Calculated properties

compound	space group	system	experiment	method	remark	highest-frequency Γ mode without LO–TO splitting [cm-1]
HfSnO4	Cmmm	at 7.5 GPa	-	DFT-PBEsol	without LO-TO splitting	802
Hg3Zn5S5Se3	P3m1	+1.2% biaxial strain in the (0001) plane	-	Stillinger-Weber (force field)	without LO-TO splitting	445
Mg2Y	P6/mmm	-	-	MACE-MPA-0 (machine-learned potential)	without LO-TO splitting	230
SrCdSi	P63/mmc	-	-	DFT-HSE06	without LO-TO splitting	276
triclinic Br2 Cl1 Tl1	P1	-	-	HSE06+D3(BJ)	without LO-TO splitting	229
trigonal Al1 B5 N6	P3m1	-	-	DFT-PBEsol	without LO-TO splitting	1245
tetragonal Al2 Cu1 Li1 S4	I-4	-	-	DFT-PBEsol	without LO-TO splitting	434
MgS	R3m	-	MgS (Fm-3m): highest zone-centre phonon = 240 cm⁻¹ (infrared spectroscopy)	DFT-PBEsol	without LO-TO splitting	411